Calculated properties

Al$_{2}$TaO$_{4}$N [Pnma] | DFT-HSE06 | calculated band gap: 4.03 eV
Li$_{5}$Pd$_{4}$Pt [P4/m] | DFT-r2SCAN | volume: 12.9 Å³/atom
Tc (technetium) [Pm$\bar{3}$n] | DFT-r2SCAN | density: 11.26 g/cm³ | cohesive energy: 6.17 eV/atom | states at Fermi level: 1.435 per eV per atom; vs lab value: Tc (P63/mmc): cohesive energy 6.85 eV per atom (0 K); Tc (hexagonal, P63/mmc): density 11.5 g/cm³ (293.15 K)
LiZr$_{4}$S$_{7}$ [R3m] | r2SCAN+rVV10, from the Fermi surface | mean plasma frequency: 3.18 eV
WSbI [P6$_{3}$mc], (10$\bar{1}$0)-oriented surface | r2SCAN+rVV10 | surface energy: 0.32 J/m2
rock-salt yttrium monoxide | DFT-r2SCAN | net moment: 0.00 μB/atom
DyNbB$_{4}$ [P6/mmm], (10$\bar{1}$2)-oriented surface | DFT-PBEsol | work function: 3.77 eV
Ba$_{6}$PdTe$_{3}$ [P$\bar{3}$m1] | r2SCAN+rVV10 | volume: 47.1 Å³/atom
Hf$_{3}$ON [Fddd] | DFT-PBEsol | bulk modulus: 207 GPa
wurtzite cadmium selenide [P6$_{3}$mc] | HSEsol | volume: 28.0 Å³/atom; vs lab value: volume 28.05 Å³/atom (diffraction)
wurtzite indium antimonide, temperature: 300 | r2SCAN+rVV10 | lattice thermal conductivity along c at 300 K by the Boltzmann equation in r2SCAN: 11.20 W/(m K); vs lab value: InSb (zincblende, F-43m): thermal conductivity 18 W/(m K) (298 K)
RbPrSe$_{4}$ [P4/nbm] | r2SCAN+rVV10 | density: 5.12 g/cm³ | energy above competing phases: -10 meV/atom
Co3Ru [P-6m2] | DFT-r2SCAN | largest atomic moment: 1.94 μB | magnetisation: 0.00 T | size of the spin polarisation at Fermi level: 0.00 % | lead of parallel spins over the best other order: -24 meV per magnetic atom
SrFeCuAs$_{2}$ [Cccm], double counting: fixed, bands: r2scan, kelvin: 600, wavelength: 5000 | r2SCAN+DMFT at 600 K with no U on the anions and a fixed double counting | paramagnet's gap in DMFT's optics: 0.0 eV | reflectance at 5000 nm by DMFT: 77 % | absorption coefficient at 5000 nm by DMFT: 18.8 per μm | weight of the conductivity under 0.5 eV by DMFT, as a share of the bands': 106 % | solar absorptance of a flat surface by DMFT: 53 % | daylight transmittance of a metal's 10 nm film by DMFT: 41 %
MgSn$_{2}$Te$_{3}$ [P$\bar{3}$m1] | r2SCAN+rVV10 | volume: 30.0 Å³/atom
RbMg$_{4}$As$_{3}$ [P4/mmm], temperature: 300 | Boltzmann equation in PET-MAD, on a structure that the potential relaxed and DFT didn't | mean lattice thermal conductivity at 300 K by the Boltzmann equation in a learned potential: 2.48 W/(m K) | lattice thermal conductivity in its best direction at 300 K by the Boltzmann equation in a learned potential: 3.33 W/(m K) | lattice thermal conductivity in its worst direction at 300 K by the Boltzmann equation in a learned potential: 0.78 W/(m K) | ratio of the best direction's lattice thermal conductivity to the worst's at 300 K by the Boltzmann equation in a learned potential: 4.28 | mean lattice thermal conductivity with one isotope of each element at 300 K by the Boltzmann equation in a learned potential: 2.55 W/(m K) | mean width of the phonons, as a share of their frequency, at 300 K by the Boltzmann equation in a learned potential: 2.27 %